Simulation summary

crystal; symmetry; system; experiment; theory; remark; result
Sc-Pt-Rh-In compound ScPtRhIn; F-43m, cubic; -; -; HSE06 hybrid DFT; -; calculated energy gap 0.00 eV
AuLaSO2; P21, monoclinic; under biaxial strain of -2.4% in the (001) plane; -; GW (G₀W₀@PBE); -; calculated energy gap 2.51 eV
Ba3In2O6 (barium indium oxide); I4/mmm, tetragonal; -; -; PET-MAD-S 1.6 (machine-learned potential); -; "average lattice thermal conductivity at 300 K 2.487 W/(m K); κL perpendicular to c at 300 K 2.780 W/(m K); phonon thermal conductivity along the c-axis at 300 K 1.902 W/(m K); average κL at 300 K (isotopically pure) 2.490 W/(m K)"
MgAl2HfO6; R3; -; -; HSE06 hybrid DFT; -; calculated energy gap 6.94 eV
Mg2Zn4Se4TeS; Cm, monoclinic; -; -; PET-MAD-S 1.6 (machine-learned potential); -; "G_VRH 23.40 GPa; Young's modulus (Voigt–Reuss–Hill average) 61.27 GPa; νH 0.309; isotropic aggregate VP 4.356 km s⁻¹; transverse sound velocity vt of the polycrystalline aggregate 2.289 km s⁻¹; Debye characteristic temperature from elastic data 263.0 K"
Pt2VS5Se; P3m1, trigonal; -; -; HSE06+SOC; -; "maximum site-projected spin moment 1.358 μ_B; magnitude of the largest atomic orbital magnetic moment 0.016 μ_B"
ZrTiHfS6 (zirconium titanium hafnium sulfide); Cm, monoclinic; -; -; DD-r2SCANH; -; calculated smallest direct gap 1.317 eV
ZrNbSb (zirconium niobium antimonide); I4/mmm, tetragonal; under biaxial strain of +1% in the (100) plane; -; DFT-LDA; -; electronic DOS in a window of about ±0.2 eV centered on the Fermi energy 0.599 states/eV per atom
MgCu4Zn; F-43m; -; -; HSE06 hybrid DFT; -; bulk modulus K 94 GPa
Y-Mn-Co compound YMnCo4; F-43m, cubic; -; -; OFR2; -; mean atomic volume 13.4 Å³/atom
Zr-Nb-Al-Ga compound ZrNbAlGa3; R3m, rhombohedral; -; -; PET-MAD-S 1.6 (machine-learned potential); -; "G_VRH 80.16 GPa; Young's modulus (Voigt–Reuss–Hill average) 198.6 GPa; maximum zone-centre phonon frequency ω_max of the modelled cell 435.2 cm^-1; mixing energy relative to ZrNbAl4 and ZrNbGa4 in the F-43m structure -17.44 meV atom⁻¹; νH 0.239; isotropic aggregate VP 5.682 km s⁻¹"
YNbS4 (yttrium niobium sulfide); C2/c, monoclinic; -; -; MACE-MPA-0 (machine-learned potential); -; mean atomic volume 22.0 Å³/atom
Sr2AlO3H; I4mm; +1.5% biaxial strain in the (110) plane; -; GGA-PBEsol; without LO-TO splitting; highest phonon wavenumber at q = 0 (without LO–TO splitting) 886 cm^-1
Sn4SSeTe2; R-3m, rhombohedral; at 6 GPa; -; AM05; -; mean atomic volume 25.4 Å³/atom
WSi3C4; Amm2, orthorhombic; under biaxial strain of -4.5% in the (001) plane; -; HSE06 hybrid DFT; -; calculated energy gap 0.00 eV
Mg2Cd2HgTe5; Imm2; +1.6% biaxial strain in the (100) plane, other dimensions held; -; r2SCAN meta-GGA; -; "lowest ω_opt(Γ) (< 0 if imaginary) 24.23 cm^-1; ⟨ε∞⟩ 7.022; mean long-wavelength refractive index 2.650"
Na3MnH6 (sodium manganese hydride); R-3, rhombohedral; under biaxial strain of -1.2% in the (11-20) plane; -; HSE06 hybrid DFT; without LO-TO splitting; highest phonon wavenumber at q = 0 (without LO–TO splitting) 1778 cm^-1
ZnCd3Te3S; Pmm2, orthorhombic; uniaxially strained by +2% along [001]; -; HSE06 hybrid DFT; without LO-TO splitting; highest phonon wavenumber at q = 0 (without LO–TO splitting) 251 cm^-1
Li3SbSeS3; Cm, monoclinic; -; -; vdW-DF3-opt2; -; mixing energy relative to Li3SbS4 and Li3SbSe4 in the I-42m structure 1.106 meV atom⁻¹
MgPtTe (magnesium platinum telluride); F-43m, cubic; -; -; GGA-PBEsol; -; bulk modulus K 99 GPa
Ir-Pd-Pt compound Ir4PdPt3; I4/mmm, tetragonal; -; -; r2SCAN+rVV10; -; electronic DOS in a window of about ±0.2 eV centered on the Fermi energy 1.265 states/eV per atom
Ca6Ge2O; Fm-3m, cubic; -; -; vdW-DF-cx; doubtful: it includes the strain energy of another functional's geometry; ΔEf -1.17 eV atom⁻¹
Cu2PS4; I-42m; -; -; GGA-PBEsol; without LO-TO splitting; highest phonon wavenumber at q = 0 (without LO–TO splitting) 505 cm^-1
Ag2SiS2Te; Imm2, orthorhombic; -; -; r2SCAN meta-GGA; -; "lowest ω_opt(Γ) (< 0 if imaginary) 32.54 cm^-1; average lattice thermal conductivity at 300 K 0.766 W/(m K); average κL at 300 K (isotopically pure) 0.774 W/(m K)"
alpha-quartz silica; P3221, trigonal; -; shear modulus = 29.47 GPa (quartz, single crystal, effective shear modulus of the quartz crystal microbalance plate, not an isotropic average), Young's modulus = 76 GPa (quartz, single crystal, whisker, along whisker axis), Poisson's ratio = 0.084 (alpha quartz), longitudinal speed of sound = 5970 m/s (quartz, mean over crystal orientations); r2SCAN meta-GGA; -; "G_VRH 44.62 GPa; Young's modulus (Voigt–Reuss–Hill average) 96.98 GPa; total energy with respect to the P41212 structure -6.19 meV atom⁻¹; νH 0.087; isotropic aggregate VP 6.123 km s⁻¹"
Ba2TiPdO6 (barium titanium palladium oxide); Fm-3m, cubic; -; -; GGA-PBEsol; without LO-TO splitting; highest phonon wavenumber at q = 0 (without LO–TO splitting) 720 cm^-1
Rb2SeO2F4; I4/m; on the lattice of Rb2TeO2F4; -; CAM-B3LYP; -; calculated energy gap 8.41 eV
CuAg; Pmmn; -; -; DFT-LDA; -; mean atomic volume 13.7 Å³/atom
Au-Pt-Ga compound Au3PtGa4; P4/mmm, tetragonal; -; -; PET-OMat-S (machine-learned potential); without LO-TO splitting; highest phonon wavenumber at q = 0 (without LO–TO splitting) 187 cm^-1
ZnGa2O4; Imma; -; ZnGa2O4 (Fd-3m): electronic permittivity = 3.78 (single crystal, infrared ellipsometry), thermal conductivity = 19.46 W/(m K) (polycrystal, 295 K), refractive index = 1.91 (spectroscopic ellipsometry); GGA-PBEsol; -; "lowest ω_opt(Γ) (< 0 if imaginary) 97.64 cm^-1; ⟨ε∞⟩ 4.478; average lattice thermal conductivity at 300 K 17.98 W/(m K); average κL at 300 K (isotopically pure) 18.29 W/(m K); mean long-wavelength refractive index 2.116"
Cd3ZnTe2S2; Pmm2; -; -; DD-r2SCANH+SOC; -; calculated energy gap 1.53 eV
Ba2OBrI; C2/m, monoclinic; -; -; HSE06 hybrid DFT; -; calculated energy gap 4.63 eV